Crystal; Symmetry; Case; Theory; Remark; Result; lab value
C4 Nb1 Ta3; Pm-3m; biaxially strained by +1.6% in the (001) plane; SevenNet-l3i5 (machine-learned potential); without LO-TO splitting; highest Γ-point phonon frequency 541 cm-1; -
Ge2 Hf3 Si2 Zr1; Pmm2; -; optB88-vdW; -; density of states N(E) averaged over approximately EF ± 0.2 eV 0.388 states/eV per atom; -
S5 Se3 W4; P3m1; biaxially strained by -1% in the (0001) plane; PBE0@PBE; -; computed bandgap energy 1.86 eV; -
rock-salt NaBr; Fm-3m; -; AM05; -; hole effective mass (harmonic mean over directions) 1.035 m_e; -
K3 Nb2 O9 Ta1; Amm2; biaxially strained by +3% in the (100) plane; DFT-PBEsol; -; computed lowest direct bandgap 2.739 eV; -
Hg1 Pb1 S1 Se1; Pmm2; -; DFT-PBEsol; -; "crystallographic density Dx 8.544 g/cm³; mean NN distance 2.742 Å; lattice constant a 4.237 Å; lattice parameter b 5.666 Å; lattice parameter c 4.201 Å; average Hg-site bond length (2 nearest neighbors) 2.620 Å"; -
rutile GeO2; P42/mnm; +1.5% uniaxial strain along [001], other dimensions held; DFT-PBEsol; without LO-TO splitting; highest Γ-point phonon frequency 800 cm-1; unstrained GeO2 (rutile-type, P42/mnm): highest zone-centre phonon 873 cm⁻¹ (300 K, micro-Raman spectroscopy)
HgO (mercury monoxide); R3m; -; revPBE; -; "G_Hill 3.94 GPa; modulus of elasticity (Hill average) 11.65 GPa; E − EZB 0.00 meV per atom; polycrystalline transverse sound velocity 0.641 km/s; Debye temperature from elastic wave velocities 82.13 K"; -